## N2 Ti1 V2 Zr1 (Pm, monoclinic)
r2SCAN results
density of states within about 0.2 eV of the Fermi energy: 0.504 states/eV per atom
orientationally averaged unscreened plasma frequency: 2.582 eV
orientationally averaged ρλ figure of merit: 19.34 10⁻¹⁶ Ω m²

## In2 Ti1 Zr1 (P4mm, tetragonal)
r2SCAN results
density of states within about 0.2 eV of the Fermi energy: 0.828 states/eV per atom
mean Fermi velocity ⟨vF⟩: 3.183 10⁵ m/s
orientationally averaged unscreened plasma frequency: 3.908 eV
ħω_p,ab: 4.099 eV
intraband plasma energy for polarisation parallel to the c axis: 3.494 eV
orientationally averaged ρλ figure of merit: 13.71 10⁻¹⁶ Ω m²

## TiW2C2 (Immm), on the lattice of TiV2C2
HSE06 results
density of states within about 0.2 eV of the Fermi energy: 0.392 states/eV per atom

## Al5 Pt1 Ru4 (P4/mmm, tetragonal), on the lattice of Co4PtAl5
HSE06 results
density of states within about 0.2 eV of the Fermi energy: 0.322 states/eV per atom

## Ta1 Ti1 W3 (I4mm, tetragonal)
HSE06 results
density of states within about 0.2 eV of the Fermi energy: 0.758 states/eV per atom

## P1 Sb1 Zn1 (I212121, orthorhombic), on the lattice of ZnAsP
PBEsol results
density of states within about 0.2 eV of the Fermi energy: 0.011 states/eV per atom

## Ti3Sn (P4/mmm)
AM05 results
density of states within about 0.2 eV of the Fermi energy: 1.465 states/eV per atom
mean Fermi velocity ⟨vF⟩: 1.931 10⁵ m/s

## Cu1 Mg1 Pt1 Sn1 (F-43m, cubic)
PBEsol+SOC results
density of states within about 0.2 eV of the Fermi energy: 0.260 states/eV per atom
mean Fermi velocity ⟨vF⟩: 10.19 10⁵ m/s
second-order elastic constant C11: 122.3 GPa
second-order elastic constant C12: 122.5 GPa
second-order elastic constant C44: 64.33 GPa

## TiAg2In (F-43m)
WC results
density of states within about 0.2 eV of the Fermi energy: 0.665 states/eV per atom
mean Fermi velocity ⟨vF⟩: 3.052 10⁵ m/s

## Au2 Ga1 Mg1 (P4/mmm, tetragonal)
r2SCAN results
density of states within about 0.2 eV of the Fermi energy: 0.267 states/eV per atom
arithmetic mean of the Voigt and Reuss shear moduli: 11.60 GPa
E_VRH: 33.52 GPa
second-order elastic constant C11: 148.6 GPa
second-order elastic constant C12: 66.73 GPa
second-order elastic constant C13: 92.55 GPa

## Cu1 Mg3 Ni2 (P-3m1, trigonal)
HSE06 results
density of states within about 0.2 eV of the Fermi energy: 0.366 states/eV per atom

## O2 W1 (Fm-3m, cubic), -1% biaxial strain in the (001) plane
PBEsol results
density of states within about 0.2 eV of the Fermi energy: 1.327 states/eV per atom
mean Fermi velocity ⟨vF⟩: 2.040 10⁵ m/s
orientationally averaged unscreened plasma frequency: 4.270 eV
ħω_p,ab: 4.229 eV
intraband plasma energy for polarisation parallel to the c axis: 4.351 eV
orientationally averaged ρλ figure of merit: 6.481 10⁻¹⁶ Ω m²

## PtAu2Zn (P4mm), on the lattice of NiAu2Zn
HSE06 results
density of states within about 0.2 eV of the Fermi energy: 0.199 states/eV per atom
mean Fermi velocity ⟨vF⟩: 12.16 10⁵ m/s

## MgAlIn2 (I-4m2), +1.5% biaxial strain in the (001) plane
r2SCAN results
density of states within about 0.2 eV of the Fermi energy: 0.378 states/eV per atom
mean Fermi velocity ⟨vF⟩: 12.75 10⁵ m/s
mean in-plane normal stress in the tension-positive convention: 1.092 GPa

## Ba1 Ge2 Pd1 Si1 (I4mm, tetragonal)
r2SCAN results
density of states within about 0.2 eV of the Fermi energy: 0.378 states/eV per atom
orientationally averaged unscreened plasma frequency: 5.212 eV
ħω_p,ab: 5.660 eV
intraband plasma energy for polarisation parallel to the c axis: 4.173 eV
orientationally averaged ρλ figure of merit: 15.01 10⁻¹⁶ Ω m²
basal-plane ρλ: 13.39 10⁻¹⁶ Ω m²

## fluorite-type PtIn2, +2.25% uniaxial strain along [110]
WC results
density of states within about 0.2 eV of the Fermi energy: 0.383 states/eV per atom
mean Fermi velocity ⟨vF⟩: 11.25 10⁵ m/s
strain-induced change in total energy: 2.836 meV per atom
uniaxial tensile stress (negative in compression): 1.831 GPa

## FeCoNi2 (P4/mmm), +2% biaxial strain in the (001) plane
OFR2 results
density of states within about 0.2 eV of the Fermi energy: 0.598 states/eV per atom
mean Fermi velocity ⟨vF⟩: 3.796 10⁵ m/s
spin polarisation near the Fermi level: -49.91 %
largest atomic spin magnetic moment: 2.823 μ_B
strain-induced change in total energy: 8.006 meV per atom
mean in-plane normal stress in the tension-positive convention: 6.123 GPa

## O1 Ti1 Y1 (P4/nmm, tetragonal), on the lattice of ScTiO
OFR2 results
density of states within about 0.2 eV of the Fermi energy: 0.780 states/eV per atom

## C3 Ga2 Hf5 (R-3m, rhombohedral), at 4 GPa
TASK results
density of states within about 0.2 eV of the Fermi energy: 0.198 states/eV per atom

## AlB2-type CrB2
r2SCAN+SOC results
density of states within about 0.2 eV of the Fermi energy: 0.403 states/eV per atom
largest atomic spin magnetic moment: 2.160 μ_B
largest single-atom μ_orb (magnitude): 0.011 μ_B
observed: ordered moment = 0.5 μB (hexagonal C32 (AlB2-type), single crystal, for Cr, neutron scattering)

## CsCl-type ZrCo
optB86b-vdW results
remark: not the ground state
density of states within about 0.2 eV of the Fermi energy: 1.192 states/eV per atom
mean Fermi velocity ⟨vF⟩: 3.762 10⁵ m/s
spin polarisation near the Fermi level: -11.04 %
largest atomic spin magnetic moment: 0.497 μ_B

## Au1 Co2 Zr2 (Immm, orthorhombic)
r2SCAN results
remark: doubtful: the cells may be in different spin or electronic states, so their differences needn't come from the stated change
density of states within about 0.2 eV of the Fermi energy: 0.547 states/eV per atom

## Mo1 Sn1 W1 (I4/mmm, tetragonal), at 4.5 GPa
AM05 results
density of states within about 0.2 eV of the Fermi energy: 0.309 states/eV per atom

## Ca1 In1 Li2 S4 (I-42m, tetragonal)
HSEsol results
density of states within about 0.2 eV of the Fermi energy: 0.573 states/eV per atom